DFT results

compound	symmetry	system	theory	result	lab value
Ti3Nb2Ru5	P2/m	+0.8% strain applied along the [100] axis	r2SCAN meta-GGA	cell parameter a 6.988 Å; unit cell dimension b 3.093 Å; c 6.950 Å; D_calc 9.229 g/cc; mean distance to the closest neighbouring atom 2.668 Å; shortest bond length from Ti to its first coordination sphere 2.642 Å	-
ordered InP0.75Sb0.25	Amm2	-	DFT (PBE)	cell parameter a 4.328 Å; unit cell dimension b 8.681 Å; c 12.28 Å; D_calc 4.853 g/cc; mean distance to the closest neighbouring atom 2.617 Å; shortest bond length from P to its first coordination sphere 2.570 Å	-
RuCo2Ni2Si10	R3m	biaxially strained by +2.4% in the (0001) plane	DFT (PBEsol)	cell parameter a 3.872 Å; c 46.63 Å; D_calc 5.080 g/cc; mean distance to the closest neighbouring atom 2.313 Å; shortest bond length from Co to its first coordination sphere 2.240 Å; longest Co bond length in the first coordination shell 2.358 Å	-
TaNbMo2Ir4Si4	Pm	-0.8% biaxial strain in the (001) plane	DFT (PBEsol)	cell parameter a 6.255 Å; unit cell dimension b 3.767 Å; c 7.221 Å; D_calc 13.15 g/cc; mean distance to the closest neighbouring atom 2.441 Å; shortest bond length from Nb to its first coordination sphere 2.634 Å	-
GeSb2Te4	-	nanosheet	DFT (PBE)	cell parameter a 4.257 Å; mean distance to the closest neighbouring atom 2.982 Å; thickness d from the bottommost to the topmost atom 11.12 Å; shortest bond length from Ge to its first coordination sphere 2.831 Å; longest Ge bond length in the first coordination shell 2.831 Å	-
Pb2Sn2S2TeSe	Pmm2	-	DFT (PBE)	cell parameter a 4.282 Å; unit cell dimension b 6.154 Å; c 18.25 Å; D_calc 6.371 g/cc; mean distance to the closest neighbouring atom 2.898 Å; shortest bond length from Se to its first coordination sphere 3.005 Å	-
NbWMo2S8	P-6m2	-	PBE+D3(BJ)	cell parameter a 3.186 Å; c 24.00 Å; D_calc 5.705 g/cc; mean distance to the closest neighbouring atom 2.417 Å; shortest bond length from W to its first coordination sphere 2.414 Å; longest W bond length in the first coordination shell 2.414 Å	-
orthorhombic MgSiN2	-	+2% strain applied along the [100] axis	DFT (PBE)	cell parameter a 5.415 Å; unit cell dimension b 6.441 Å; c 5.018 Å; D_calc 3.051 g/cc; mean distance to the closest neighbouring atom 1.839 Å; shortest bond length from Mg to its first coordination sphere 2.085 Å	MgSiN2 (Pna21): a = 5.271, b = 6.469, c = 4.984 Å (10 K, time-of-flight neutron powder diffraction, on the paper's own axes); unstrained MgSiN2 (Pna21): density = 3.12 g/cm³ (X-ray density, X-ray powder diffraction)
rhombohedral AgSbTe2	-	-	DFT (PBEsol)	cell parameter a 4.279 Å; c 20.39 Å; D_calc 7.471 g/cc; mean distance to the closest neighbouring atom 2.965 Å	a = 4.295, c = 21.073 Å (neutron powder diffraction); AgSbTe2 (Fm-3m): density = 7.12 g/cm³ (composition may be Ag19Sb29Te52)
Ti2CoNi3Si6	Amm2	+1% strain applied along the [001] axis	DFT (PBEsol)	cell parameter a 3.828 Å; unit cell dimension b 10.97 Å; c 7.776 Å; D_calc 5.075 g/cc; mean distance to the closest neighbouring atom 2.339 Å; shortest bond length from Ni to its first coordination sphere 2.334 Å	-
Ga8Se5S3	P3m1	-	PBE+D3(BJ)	cell parameter a 3.706 Å; c 31.37 Å; D_calc 4.667 g/cc; mean distance to the closest neighbouring atom 2.421 Å; shortest bond length from Ga to its first coordination sphere 2.375 Å; longest Ga bond length in the first coordination shell 2.457 Å	-
CuSbS2	R3m	at 8 GPa	r2SCAN meta-GGA	cell parameter a 3.475 Å; c 22.23 Å; D_calc 5.345 g/cc; mean distance to the closest neighbouring atom 2.284 Å; shortest bond length from Sb to its first coordination sphere 2.657 Å; longest Sb bond length in the first coordination shell 2.714 Å	CuSbS2 (chalcostibite, Pnma) at ambient pressure: density = 5.011 g/cm³ (calculated from X-ray cell)
Fe3CoPdNi	Amm2	-	DFT (PBEsol)	cell parameter a 3.565 Å; unit cell dimension b 3.639 Å; c 10.75 Å; D_calc 9.326 g/cc; mean distance to the closest neighbouring atom 2.484 Å; shortest bond length from Pd to its first coordination sphere 2.547 Å	-
ordered In1.5Al0.5NSb	Pmm2	-2.4% strain applied along the [010] axis	DFT (PBEsol)	cell parameter a 3.298 Å; unit cell dimension b 4.186 Å; c 12.64 Å; D_calc 6.115 g/cc; mean distance to the closest neighbouring atom 2.261 Å; shortest bond length from Sb to its first coordination sphere 2.686 Å	-
Cu2PbO2	C2/c	-	DFT (PBE)	cell parameter a 8.268 Å; unit cell dimension b 8.460 Å; c 6.104 Å; D_calc 7.709 g/cc; mean distance to the closest neighbouring atom 1.955 Å; conventional unit-cell parameter β 132.3 degrees	a = 8.223, b = 8.289, c = 6.015 Å (diffraction, on the paper's own axes)
MgO	Fm-3m	+1% strain applied along the [111] axis	DFT (PBEsol)	cell parameter a 4.220 Å; D_calc 3.563 g/cc; mean distance to the closest neighbouring atom 2.110 Å; shortest bond length from Mg to its first coordination sphere 2.110 Å; longest Mg bond length in the first coordination shell 2.110 Å; average transverse strain -0.144 %	unstrained MgO (fcc, Fm-3m): a = 4.2 Å; unstrained MgO (magnesia, Fm-3m): density = 3.58 g/cm³